{"compound": "InAlO3", "space_group": "R32", "system": "R32 order with 88% unlike pairs", "method": "HSEsol", "remark": "doubtful: it includes the strain energy of another functional's geometry", "energy per atom referenced to the R32-ordered phase with 75% unlike pairs [meV per atom]": 24.22}
{"compound": "VSe2", "system": "2D sheet, on the lattice of SnSe2", "method": "PBE", "mean distance to the closest neighbouring atom [Å]": 2.594, "distance between the outermost atomic planes [Å]": 2.652, "mean bond length between the V site and its 6 nearest neighbours [Å]": 2.594}
{"compound": "orthorhombic PtSi", "system": "+3% uniaxial strain along [001]", "method": "PBEsol", "volume [Å³/atom]": 15, "experimental value": "unstrained PtSi (Pnma): volume 14.95 Å³/atom (diffraction)"}
{"compound": "TiMoSe4", "space_group": "P-6m2", "system": "+2% uniaxial strain along [0001]", "method": "LDA", "E(ε) − E(0) [meV per atom]": 0.929, "uniaxial tensile stress (negative in compression) [GPa]": 0.777}
{"compound": "AgCu3Co2Bi2", "space_group": "R3m", "method": "PBEsol", "density of states within about 0.2 eV of the Fermi energy [states/eV per atom]": 0.853, "spin polarization near the Fermi level [%]": -31.78, "maximum atom-resolved spin moment [μ_B]": 0.819}
{"compound": "ordered Hf0.5Zr0.5O2", "space_group": "P-4m2", "method": "PBE", "lattice constant a [Å]": 3.608, "c-axis lattice parameter [Å]": 5.247, "ρ [g/cc]": 8.113, "mean distance to the closest neighbouring atom [Å]": 2.077}
{"compound": "dhcp Al", "space_group": "P6_3/mmc", "system": "+1% biaxial strain in the (0001) plane", "method": "PBE", "(0001) out-of-plane strain [%]": -0.411}
{"compound": "SnSi4Ge5", "space_group": "I-4m2", "method": "r²SCAN+SOC", "theoretical E_g [eV]": 0.4}
{"compound": "Al2Sn", "space_group": "I4/mmm", "system": "on the lattice of Al2Pb", "method": "LDA", "average band velocity magnitude at E_F [10⁵ m/s]": 11.58}
{"compound": "MoS2", "system": "2D sheet, +1.6% uniaxial strain in its plane, at right angles to a shortest lattice vector", "method": "GFN1-xTB (tight binding)", "lowest optical-branch frequency at the BZ center (negative for an imaginary mode) [cm-1]": 236.6}
{"compound": "Li2AgHF2", "space_group": "P-3m1", "system": "+3% biaxial strain in the (0001) plane", "method": "PET-MAD-S 1.6 (machine-learned potential)", "volume [Å³/atom]": 11}
{"compound": "In2Ga3AlAs6", "space_group": "P3m1", "method": "PBEsol", "formation energy from the elements [eV per atom]": -0.3}